As measured, ZnS (P63mc) has a volume of 19.81 Å³/atom (4-layer polytype, diffraction). 4H-ZnS (#186) (started as P63mc (form 2)) was studied in MACE-MPA-0 (machine-learned potential), where its average volume per atom equals 20.2 Å^3/atom.